Compound	Space group	Case	Functional	Remark	Result	measured
rutile titanium dioxide(110) surface	#136	film thickness 6.4 Å	LDA	-	E_surf 0.65 J m-2	TiO2 (rutile, P42/mnm): mean surface energy 2.2 J/m² (calorimetry)
Ag₃CuAu₂In₂	#25	-	LDA	-	computed band gap 0.00 eV	-
hcp Al	P63/mmc	neutral H interstitial, 36-atom cell, from the pure elements	PBE+D3(BJ)	doubtful: it includes the strain energy of another functional's geometry	E_form 0.66 eV	-
hexagonal cadmium sulfide	-	-	PBE	-	formation energy from the elements -0.64 eV per atom	formation enthalpy -161.9 kJ/mol (hexagonal)
TiTaNb₂C₄(110) surface	#99	film thickness 11.1 Å	r2SCAN	-	mean distance to the closest neighbouring atom 2.141 Å; slab thickness between the outermost nuclei 9.057 Å; shortest interatomic distance 2.068 Å	-
CdZnPF(11-20) surface	#187	film thickness 8.1 Å	revPBE	-	E_vac − E_CBM 3.87 eV	-
AlB₂N₃(11-20) surface	#156	film thickness 6.9 Å	PET-MAD-S 1.6 (machine-learned potential)	-	E_surf 1.35 J m-2	-
Ti₂VC₂N(110) surface	#107	film thickness 6.3 Å	PBEsol	-	E_surf 1.57 J m-2	-
Ru3RhCo2Al6	P2/m	(100) surface, 12.4 Å film	PBE	-	workfunction 4.58 eV	-
WN	P63mc	-	SevenNet-l3i5 (machine-learned potential)	-	volume per atom 11.9 A^3/atom	WN (P-6m2): volume 10.23 Å³/atom (diffraction)
NbMoC₂	#164	neutral Nb-on-Mo antisite defect, 36-atom supercell	r2SCAN+rVV10	-	density of states within about 0.4 eV of the Fermi energy 0.556 states/eV per atom	-
AuCu₃Sn₄(010) surface	#12	film thickness 10.5 Å	PBEsol	-	workfunction 4.40 eV	-